Calculations on Hf3Mo2N3 in I4/mmm, #139 with DFT (r2SCAN) yield a modulus of rigidity (G) of 171 GPa and a modulus of elasticity in tension of 424 GPa.

Calculations on La3IrSn in Pnma with DFT (r2SCAN) yield a modulus of rigidity (G) of 22 GPa and a modulus of elasticity in tension of 58 GPa.

Calculations on TiRh2Cu in Fm-3m, #225 with r²SCAN+rVV10 yield a modulus of rigidity (G) of 66 GPa and a modulus of elasticity in tension of 181 GPa.

With r²SCAN+rVV10, we obtain for MoPd3 in R-3m a modulus of rigidity (G) of 59 GPa and a modulus of elasticity in tension of 162 GPa.

With DFT (r2SCAN), we obtain for ZrCuZn5 in P4/mmm, #123 a modulus of rigidity (G) of 55 GPa and a modulus of elasticity in tension of 141 GPa.

Calculations on Na2Sn3I8 in C2/m, #12 with r²SCAN+rVV10 yield a modulus of rigidity (G) of 6 GPa and a modulus of elasticity in tension of 16 GPa.

Calculations on Sc16Co24Ir7Ag in C2/m with DFT (r2SCAN) yield a modulus of rigidity (G) of 57 GPa and a modulus of elasticity in tension of 153 GPa.

With DFT (r2SCAN), we obtain for SrAg4In8 in I4/mmm, #139 a modulus of rigidity (G) of 18 GPa and a modulus of elasticity in tension of 49 GPa.

Calculations on Sc3CdC2 in P63/mmc, #194 with DFT (r2SCAN) yield a modulus of rigidity (G) of 28 GPa and a modulus of elasticity in tension of 74 GPa.

With r²SCAN+rVV10, we obtain for cubic KSF in Fm-3m, #225 a modulus of rigidity (G) of 13 GPa and a modulus of elasticity in tension of 35 GPa.

Calculations on Zr4InC2 in Cmcm, #63 with DFT (r2SCAN) yield a modulus of rigidity (G) of 93 GPa and a modulus of elasticity in tension of 232 GPa.

Calculations on Ti3V3N in Fd-3m with DFT (r2SCAN) yield a modulus of rigidity (G) of 62 GPa and a modulus of elasticity in tension of 167 GPa.

Calculations on MgNbN2 in I41/amd, #141 with DFT (r2SCAN) yield a modulus of rigidity (G) of 182 GPa and a modulus of elasticity in tension of 439 GPa.

With r²SCAN+rVV10, we obtain for Ag3GeTe4 in I-42m, #121 a modulus of rigidity (G) of 10 GPa and a modulus of elasticity in tension of 27 GPa.

With r²SCAN+U+rVV10, we obtain for MnSn2I6 in P-31m, #162 a modulus of rigidity (G) of 8 GPa and a modulus of elasticity in tension of 20 GPa.

Calculations on Eu5Ru2O12 in C2/m with DFT (r2SCAN) yield a modulus of rigidity (G) of 62 GPa and a modulus of elasticity in tension of 162 GPa.

Calculations on defect chalcopyrite zinc gallium telluride with DFT (r2SCAN) yield a modulus of rigidity (G) of 22.1 GPa and a modulus of elasticity in tension of 54.6 GPa.

Calculations on Ti2WPd in Fm-3m, #225 with DFT (r2SCAN) yield a modulus of rigidity (G) of 83 GPa and a modulus of elasticity in tension of 218 GPa.

With DFT (r2SCAN), we obtain for diplatinum silicide in P-62m, #189 a modulus of rigidity (G) of 30 GPa and a modulus of elasticity in tension of 87 GPa.

With DFT (r2SCAN), we obtain for Cu7Ga in Fm-3m, #225 a modulus of rigidity (G) of 52 GPa and a modulus of elasticity in tension of 141 GPa.

With DFT (r2SCAN), we obtain for Mn3Ni20P6 in Fm-3m, #225 a modulus of rigidity (G) of 72 GPa and a modulus of elasticity in tension of 192 GPa.

With DFT (r2SCAN), we obtain for Y5Si4 in P41212 a modulus of rigidity (G) of 43 GPa and a modulus of elasticity in tension of 109 GPa.

With DFT (r2SCAN), we obtain for Ce5CO4 in I4/m a modulus of rigidity (G) of 76 GPa and a modulus of elasticity in tension of 183 GPa.

With DFT (r2SCAN), we obtain for hexagonal tantalum diboride a modulus of rigidity (G) of 205 GPa and a modulus of elasticity in tension of 507 GPa. Experiment gives TaB2 (P6/mmm) a shear modulus of 228 GPa (powder) and a Young's modulus of 550 GPa.

Calculations on CdZr(AsO4)2 in I-4m2, #119 with r²SCAN+rVV10 yield a modulus of rigidity (G) of 63 GPa and a modulus of elasticity in tension of 169 GPa.

With r²SCAN+rVV10, we obtain for SrCdGeS4 in Ama2, #40 a modulus of rigidity (G) of 22 GPa and a modulus of elasticity in tension of 57 GPa.

Calculations on α-tin(II) oxide with r²SCAN+rVV10 yield a modulus of rigidity (G) of 30 GPa and a modulus of elasticity in tension of 74 GPa.

Calculations on Ge2Sb2S5 in P-3m1, #164 with r²SCAN+rVV10 yield a modulus of rigidity (G) of 19 GPa and a modulus of elasticity in tension of 47 GPa.

Calculations on Y3Si5 in Fdd2 with DFT (r2SCAN) yield a modulus of rigidity (G) of 61 GPa and a modulus of elasticity in tension of 149 GPa.

With DFT (r2SCAN), we obtain for NaBa3VO6 in R-3c, #167 a modulus of rigidity (G) of 46 GPa and a modulus of elasticity in tension of 118 GPa.

With DFT (r2SCAN), we obtain for LiBeAs in P4/nmm, #129 a modulus of rigidity (G) of 38 GPa and a modulus of elasticity in tension of 92 GPa.

With r²SCAN+rVV10, we obtain for ScTa2S6 in P-31m a modulus of rigidity (G) of 30 GPa and a modulus of elasticity in tension of 73 GPa.